Computed values

## tetragonal YNiAl5 (P4/mmm)
DFT-r2SCAN results
compression modulus: 97 GPa

## cubic Ba8SrB6N12 (Pm-3m)
DFT-r2SCAN results
ΔHf: -1.23 eV atom⁻¹

## hexagonal YNi4B (P6/mmm)
DFT-r2SCAN results
compression modulus: 174 GPa

## chalcopyrite CdSiAs2, (1 0 1) face
r2SCAN+rVV10 results
surface energy per unit area: 0.90 J m-2

## orthorhombic LaO(O2) (Cmcm)
DFT-HSE06 results
calculated Eg^dir: 1.46 eV

## orthorhombic Li4Ca(BO3)2 (Pnnm)
DFT-r2SCAN results
modulus of elasticity in shear: 38 GPa
elastic modulus: 101 GPa

## tetragonal V2Ru3In (P4/mmm)
PBEsol+DMFT at 600 K with a fixed double counting, paramagnetic results
band gap of the paramagnetic state from DMFT: 0.0 eV
DMFT mass enhancement: 1.24
Sommerfeld constant per formula unit calculated within DMFT: 20.1 mJ/(mol K²)
maximum DMFT instantaneous local moment √⟨m_z²⟩: 1.80 μB
largest persistent on-site moment along one axis in the paramagnetic DMFT solution: 0.25 μB

## orthorhombic Mg2PN3 (Cmc21)
r2SCAN+rVV10 results
compression modulus: 164 GPa

## chalcopyrite MgSnAs2, (1 1 0) face
DFT-r2SCAN results
E_vac − E_VBM: 5.43 eV

## Y3Co (Pnma), no spin
DFT-r2SCAN results
theoretical density: 5.20 g/cc
E_coh: 4.30 eV atom⁻¹
electronic DOS g(EF): 1.067 per eV per atom

## orthorhombic ScAsO3 (Pnma)
r2SCAN, harmonic results
r2SCAN-calculated lowest optical vibrational frequency at Γ (minus sign for imaginary modes): 101 cm^-1
largest vibrational wavenumber at the Brillouin-zone centre (r2SCAN, LO shift omitted): 675 cm^-1
r2SCAN frequency of the softest cell-doubling mode (imaginary shown as negative): 77 cm^-1
frequency of the leading phonon instability in r²SCAN (negative, 0 if no mode is unstable): 0 cm^-1
r²SCAN maximum phonon frequency ω_max: 763 cm^-1
first moment of the normalized r2SCAN phonon density of states: 338 cm^-1

## orthorhombic RbCu2S3 (Cmcm), (1 1 1) face
DFT-r2SCAN results
WF: 3.84 eV

## tetragonal Ba4Ta4O11 (P4/mmm)
DFT-r2SCAN results
net spin moment: 0.00 Bohr magnetons per atom

## monoclinic TlGe3SbTe5 (Cm)
r2SCAN+rVV10 results
theoretical density: 6.61 g/cc
energy relative to the most stable decomposition products: 41 meV/atom
E_coh: 3.08 eV atom⁻¹

## Gd2Ti2O7 pyrochlore
DFT-r2SCAN results
theoretical density: 6.58 g/cc
energy relative to the most stable decomposition products: -7 meV/atom
E_coh: 6.98 eV atom⁻¹
lab value: density = 6660 kg/m³

## rhombohedral Sr3Sc4O9 (R3)
DFT-r2SCAN results
calculated Eg^dir: 4.11 eV

## monoclinic Sr3Al2As4 (C2/c)
DFT-HSE06 results
calculated band-gap energy: 1.78 eV

## perovskite YCrO3
the RPA on the spins' coupling (on r2SCAN+U's orbitals) results
energy of antiparallel relative to parallel spins in the random phase approximation: -28 meV per magnetic atom
exchange coupling J through a single anion (RPA): -4.7 meV

## β-GaO(OH)
r2SCAN+rVV10 results
ΔHf: -1.77 eV atom⁻¹
lab value: GaO(OH) (Pnma): formation enthalpy = -705.1 kJ/mol (powder, from solubility measurements and heat-capacity entropy)

## triclinic Ba2MoO5 (P1)
DFT-HSE06 results
net spin moment: 0.00 Bohr magnetons per atom

## trigonal Mn2Fe7 (P-3m1), (01-13) face
DFT-r2SCAN results
surface energy per unit area: 2.14 J m-2

## triclinic Mn13Ge2 (P-1)
DFT-r2SCAN results
ΔHf: -0.04 eV atom⁻¹

## ZnGeO3 ilmenite, (0001) face
DFT-r2SCAN results
surface energy per unit area: 0.62 J m-2

## AgVCl5 (P-1)
DFT-HSE06 results
ΔHf: -1.12 eV atom⁻¹